formula & space group & case & measured & method & remark & result \\
\hline
YGaAl4N6 & Cm & neutral N interstitial, 36-atom cell, from the pure elements & - & r²SCAN & doubtful: it includes the strain energy of another functional's geometry & formation energy 3.19 eV \\
AsP & - & film, in (11$\bar{2}$0) orientation,, approx. thickness 9 Å, Ge instead of the outermost As & - & r²SCAN & - & electronic DOS in a window of about ±0.2 eV centered on the Fermi energy 0.519 states/eV per atom \\
(100)-oriented Au$_3$CuSn$_4$ surface & C2/m & d$_{slab}$ = 16.5 Å & - & GGA-PBE & - & surface energy 0.77 J/m^2 \\
ordered NiS$_{0.5}$Se$_{0.5}$ & P4mm & free-standing 2D crystal, 1 ML & - & rev-vdW-DF2 & - & calculated band gap E$_g$ 0.00 eV \\
TiTa$_2$N$_3$ & I4/mmm & - & - & WC & - & electronic DOS in a window of about ±0.4 eV centered on the Fermi energy 0.412 states/eV per atom \\
(100)-oriented Hf$_4$N$_3$ surface & I4/mmm & d$_{slab}$ = 4.5 Å & - & GGA-PBEsol & doubtful & electronic DOS in a window of about ±0.2 eV centered on the Fermi energy 0.316 states/eV per atom \\
InS & P6$_3$/mmc & free-standing 2D crystal, 2 monolayers & bulk InS (orthorhombic, Pnnm): smallest direct gap 2.58 eV (single crystal, 10 K, optical absorption) & r2SCAN+D3(BJ) & - & calculated minimum direct energy gap 1.857 eV \\
KNaSe & F$\bar{4}$3m & Sb dopant on a Se site ($\mathrm{Sb_{Se}}$), 1/8 substitution & - & r²SCAN & - & substitution energy E$_{sub}$ 3.19 eV \\
2H-WS2 & P63/mmc & neutral W vacancy, 24-atom cell, W-rich & - & GGA-PBEsol & doubtful: it includes the strain energy of another functional's geometry & formation energy 6.53 eV \\
ordered Cd$_{0.5}$Hg$_{0.5}$Br$_2$ & C2/m & - & - & PBEsol+D3(BJ) & - & hole effective mass (harmonic mean over directions) 0.927 m_e \\
IrCoCuAl3 & P4mm & Si substituting for Al (next to 4 Cu and 4 Ir), 1 in 12 & - & r²SCAN & - & substitution energy E$_{sub}$ 1.05 eV \\
BaScGeSi & - & film, in (010) orientation,, thickness ≈ 8 Å, indices referred to the ordered cell, Al substituted for the outermost Ge & - & GGA-PBE & - & workfunction 3.31 eV \\